Compound; Space group; System; lab value; Theory; Remark; Result
diamond (C); -; -; band gap = 5.5 eV (diamond, 300 K); GGA-PBE; -; theoretical band gap 4.14 eV
ordered Hf₀.₅Zr₀.₅O₂; Pc; -; -; GGA-PBEsol; -; "lattice constant a 5.053 Å; lattice constant b 5.032 Å; lattice constant c 5.238 Å; density 8.321 g/cm³; mean distance to the nearest neighbour 2.064 Å; β of the conventional cell 90.20 °"
ordered GeS₀.₅Se₀.₅; Pmn2₁; -; GeS0.5Se0.5 (alloy, Pnma): band gap = 1.28 eV (optical absorption); GW (G0W0 from PBE); -; theoretical band gap 1.33 eV
Be₂MgN₂; P3̄m1; -; -; CHGNet 0.3.0 (machine-learned potential); -; "shear modulus (Hill average) 96.18 GPa; Young's modulus (Hill average) 244.5 GPa; elastic constant C11 305.2 GPa; elastic constant C12 112.8 GPa; elastic constant C13 112.2 GPa; elastic constant C33 319.1 GPa"
ordered Hf₀.₃₇₅Ti₀.₆₂₅N; P4mm; -; -; GGA-PBE; -; "density of states within about 0.4 eV of the Fermi level 0.410 states/eV per atom; energy relative to the Pmmm order -4.280 meV/atom"
AlB₂Mn₂ MAB phase; -; +1% strain along [100], no Poisson relaxation; -; PET-OMat-S (machine-learned potential); -; "energy relative to the unstrained cell 1.207 meV/atom; uniaxial stress, positive in tension 4.179 GPa"
InScO3; P3m1; +2.4% biaxial strain in the (11-20) plane, other dimensions held; -; r²SCAN; -; mean in-plane stress, positive in tension 7.018 GPa
BiLi₂NbO₆; R3̄; -; -; r²SCAN; -; mean electron mass 0.63 m_e
ordered InP₀.₂₅As₀.₂₅Sb₀.₅; Cm; -; -; GGA-PBEsol; -; energy of formation -0.11 eV/atom
Sb4P3I3; Pm; at 3 GPa; -; MACE-MPA-0 (machine-learned potential); -; volume 28.6 Å³/atom
ZB AsGa; -; -; volume = 22.59 Å³/atom (diffraction); GFN1-xTB (tight binding); -; volume 24.1 Å³/atom
ordered SrBr₀.₅I₁.₅; P3m1; -; -; BLYP+D3; -; energy of formation -2.38 eV/atom
Ge₂O₆TaTi; Fm3̄m; -; -; SevenNet-l3i5 (machine-learned potential); -; lowest optical phonon at the zone centre (negative if imaginary) -201.8 cm⁻¹
PdTe₂; Pa3̄; -; PdTe2 (P-3m1): volume = 23.90 Å³/atom (113 K, diffraction); DFT-LDA; -; volume 23.4 Å³/atom
ordered ZnGe₀.₅Si₀.₅N₂; P2₁; sheared by +2.25% between the [001] and [010] axes; -; GGA-PBE; -; mean electron mass 0.27 m_e
ordered In₀.₂₅Al₀.₇₅Sb; Pmm2; lattice fixed to that of GaAl₃Sb₄; -; r²SCAN; -; density of states within about 0.2 eV of the Fermi level 0.550 states/eV per atom
hexagonal CdTe; -; -; CdTe (zincblende, F-43m): bulk modulus = 42 GPa (powder, high-pressure XRD); PBE+D3(BJ); -; bulk modulus 40 GPa
SbGaS2Te; Imm2; -; -; r²SCAN; -; energy of formation -0.23 eV/atom
KCoF3; P4/mmm; +1.6% uniaxial strain along [110], other dimensions held; -; GGA-PBEsol; -; "mean distance to the nearest neighbour 2.182 Å; shortest distance from F to its first shell of neighbours 2.017 Å; longest distance from F to its first shell of neighbours 2.029 Å"
O₈TaTiV₂; Pm; -; -; MACE-MPA-0 (machine-learned potential); -; volume 11.1 Å³/atom
zinc-blende GaN; F-43m; +2% biaxial strain in the (001) plane; unstrained GaN (P63mc): volume = 11.52 Å³/atom (diffraction); optB88-vdW; -; volume 12.1 Å³/atom
ordered In₀.₅Ga₀.₅Te; I222; ε_biax = +2% in the (010) plane, all other strains zero; -; MACE-MPA-0 (machine-learned potential); -; "energy relative to the unstrained cell 4.697 meV/atom; mean in-plane stress, positive in tension 1.155 GPa"
CdZn3O4; Cm; at 12 GPa; CdZn3O4 (alloy, P63mc): band gap = 2.46 eV (film, near-band-edge luminescence); HSE06@PBE; -; theoretical band gap 2.01 eV
BaCaZr2O6; Imm2; -; -; GGA-PBEsol; doubtful: it includes the strain energy of another functional's geometry; energy of formation -3.48 eV/atom
Au₃NaS₂; C2/m; -; -; GGA-PBE; -; mean electron mass 0.37 m_e
CoP; Fm3̄m; -; -; GGA-PBEsol; -; "density of states within about 0.2 eV of the Fermi level 0.913 states/eV per atom; mean Fermi velocity 4.359 10⁵ m/s; energy relative to the Pnma structure 584.6 meV/atom"
elpasolite Cs₂F₆NaSc; -; -; -; GGA-PBEsol; -; volume 17.0 Å³/atom
CrO₁₂TeW₂; Pmmm; lattice fixed to that of W₂TeMoO₁₂; -; r²SCAN; doubtful; density of states within about 0.4 eV of the Fermi level 0.266 states/eV per atom
ordered W₀.₅Mo₀.₅O₃; P2₁; -; -; r²SCAN; -; "lattice constant a 3.936 Å; lattice constant b 7.586 Å; lattice constant c 7.362 Å; density 5.677 g/cm³; mean distance to the nearest neighbour 1.780 Å; β of the conventional cell 90.02 °"
KLaO₆Sn₂; P4/mmm; under biaxial strain of +1% in the (110) plane; -; BLYP+D3(BJ); -; "energy relative to the unstrained cell 2.432 meV/atom; mean in-plane stress, positive in tension 2.746 GPa"
scheelite-type GeHfO₄; -; -; volume = 10.34 Å³/atom (diffraction); SevenNet-0 (machine-learned potential); -; volume 10.5 Å³/atom
AsAu₃S₃; R3c; -; -; GGA-PBEsol; -; bulk modulus 36 GPa